DFT results

RhCo$_4$ in I4/mmm, tetragonal was studied in MACE-MPA-0 (machine-learned potential), where its min. optical phonon freq. at Γ (imag. as negative) equals 112.7 cm⁻¹.
MoCrSb$_4$ in P2, monoclinic (ε$_{biax}$ = -2% in the (010) plane) was studied in PBE, where its longest Cr–X distance (X = first-shell neighbor) equals 2.700 angstrom and its perpendicular strain ε$_⊥$ along the (010) normal equals 1.667 %.
CdHgSSe in R3m (-1% biaxial strain in the (0001) plane) was studied in Stillinger-Weber (force field), where its mean atomic volume equals 26 Å^3/atom.
Ta2NbSi6 in C222 (at 2.5 GPa) was studied in PBE, where its longest Ta–X distance (X = first-shell neighbor) equals 2.826 angstrom and its volumetric strain equals -1.337 %.
In$_3$SbP$_2$ in I$\bar{4}$m2, tetragonal (ε$_{biax}$ = -0.5% in the (110) plane) was studied in PBE (remark: without LO-TO splitting), where its highest-frequency Γ mode without LO–TO splitting equals 286 cm⁻¹. Experimentally, In3SbP2 (alloy, F-43m) has a highest zone-centre phonon of 295 cm⁻¹ (film, room-temperature Raman scattering).
W$_2$TaReS$_8$ in P$\bar{6}$m2, hexagonal was studied in PBE+D3(BJ), where its lattice constant a equals 3.206 angstrom, its c lattice constant equals 23.87 angstrom, its density equals 7.747 g/cm^3, its nearest-neighbor distance averaged over all atoms equals 2.417 angstrom, its distance from tungsten to the closest atom in its first coordination shell equals 2.417 angstrom and its longest W–X distance (X = first-shell neighbor) equals 2.420 angstrom.
ZnAl in R$\bar{3}$m, rhombohedral was studied in PBEsol, where its electronic DOS in a window of about ±0.2 eV centered on the Fermi energy equals 0.313 states/eV per atom, its ⟨v$_F$⟩ equals 14.24 10⁵ m/s and its E − E(Cm) equals -3.70 meV atom⁻¹.
LiAlSn$_2$O$_6$ in R3, rhombohedral (ε$_{biax}$ = +1.2% in the (0001) plane) was studied in PBEsol, where its average electron effective mass equals 0.29 m_e.
Co in Fm$\bar{3}$m, cubic was studied in rSCAN, where its electronic DOS in a window of about ±0.2 eV centered on the Fermi energy equals 0.697 states/eV per atom, its ⟨v$_F$⟩ equals 5.223 10⁵ m/s, its near-E$_F$ spin polarization equals -63.24 % and its maximum spin magnetic moment on a single atom equals 1.935 μ_B. When Co (cubic close-packed (fcc), nanocrystalline, Fm-3m) is measured, the ordered moment is 1.8 μB (film, 21.6 nm, for Co, 300 K, SQUID magnetometry).
Within GW (G0W0 from PBE), MgZnO$_2$ in R3m, rhombohedral (pressurized to 12 GPa) is found to have a calculated band gap of 3.6 eV. In the lab, MgZnO2 (alloy, P63mc) shows a band gap of 4.5 eV (film).
Within GW (G0W0 from PBE), BN in P-6m2 (+3% biaxial strain in the (0001) plane) is found to have a calculated band gap of 5.7 eV. Experimentally, unstrained BN (P-6m2) has an optical gap of 6.04 eV (deep-UV cryogenic micro-photoluminescence of the exciton).
Within r2SCAN, W$_2$TiVS$_8$ in Cmm2, orthorhombic is found to have a ΔH$_f$ of -0.8 eV atom⁻¹.